Computed values

formula & space group & system & theory & result & measured \\
\hline
tetragonal Rb$_{4}$Ni$_{3}$PtF$_{12}$ & No. 123 & - & r2SCAN linear response & magnon bandwidth from linear-response theory 290 meV; Curie-Weiss temperature from linear response -499 K; linear-response magnon speed 50.4 km/s; mean-field Néel temperature T_N from linear-response theory 639 K & - \\
tetragonal Rb$_{2}$MnCl$_{5}$ & No. 123 & - & r2SCAN linear response & magnon bandwidth from linear-response theory 31 meV; Curie-Weiss temperature from linear response -216 K; linear-response magnon speed 23.2 km/s & - \\
tetragonal Li$_{2}$CaOs$_{2}$O$_{7}$ & No. 139 & - & r2SCAN linear response & magnon bandwidth from linear-response theory 226 meV; Curie-Weiss temperature from linear response -845 K; linear-response magnon speed 86.9 km/s & - \\
hexagonal Ba$_{2}$CrOsO$_{6}$ & No. 187 & - & r2SCAN linear response & magnon bandwidth from linear-response theory 244 meV; Curie-Weiss temperature from linear response -960 K; linear-response magnon speed 67.1 km/s & - \\
monoclinic TiCl$_{2}$ & No. 15 & - & r2SCAN linear response & magnon bandwidth from linear-response theory 215 meV; Curie-Weiss temperature from linear response -218 K; linear-response magnon speed 10.7 km/s & - \\
orthorhombic K$_{2}$NiBr$_{3}$Cl & No. 71 & - & r2SCAN linear response & magnon bandwidth from linear-response theory 165 meV; Curie-Weiss temperature from linear response -541 K; linear-response magnon speed 92.1 km/s & - \\
cubic Ni$_{3}$MnO$_{4}$ & No. 221 & - & r2SCAN linear response & magnon bandwidth from linear-response theory 161 meV; Curie-Weiss temperature from linear response -275 K; linear-response magnon speed 27.1 km/s & - \\
orthorhombic Mn$_{2}$SnS$_{4}$ & No. 65 & - & r2SCAN linear response & magnon bandwidth from linear-response theory 29 meV & - \\
Cu1 Mn1 S2 Tl1 & Cccm & - & r2SCAN linear response & magnon bandwidth from linear-response theory 128 meV; linear-response magnon speed 56.1 km/s & - \\
tetragonal CaVHO$_{2}$ & No. 123 & - & r2SCAN linear response & magnon bandwidth from linear-response theory 261 meV; Curie-Weiss temperature from linear response -765 K; linear-response magnon speed 101.7 km/s & - \\
tetragonal Ca$_{2}$CuO$_{2}$Cl$_{2}$ & No. 139 & - & r2SCAN linear response & magnon bandwidth from linear-response theory 527 meV; Curie-Weiss temperature from linear response -274 K; linear-response magnon speed 169.3 km/s; mean-field Néel temperature T_N from linear-response theory 462 K & highest magnon energy 320 meV (at 15 K, by resonant inelastic x-ray scattering, on a single crystal) \\
monoclinic CoFeF$_{6}$ & No. 10 & - & r2SCAN linear response & magnon bandwidth from linear-response theory 113 meV; Curie-Weiss temperature from linear response -671 K; linear-response magnon speed 33.3 km/s & - \\
monoclinic Fe$_{5}$F$_{14}$ & No. 5 & transition: Curie & r2SCAN linear response & magnon bandwidth from linear-response theory 64 meV & - \\
CuRuO3 & C2 & - & r2SCAN linear response & magnon bandwidth from linear-response theory 189 meV; Curie-Weiss temperature from linear response -121 K; linear-response magnon speed 47.7 km/s & - \\
rhombohedral LaMoO$_{3}$ & No. 167 & - & r2SCAN linear response & magnon bandwidth from linear-response theory 169 meV; Curie-Weiss temperature from linear response -755 K; linear-response magnon speed 60.2 km/s & - \\
FeAuF6 & I4/m & - & r2SCAN linear response & magnon bandwidth from linear-response theory 373 meV; Curie-Weiss temperature from linear response -489 K; spin-wave stiffness D from linear response 1128 meV Å²; T$_{C}$^MFA (linear response) 992 K & - \\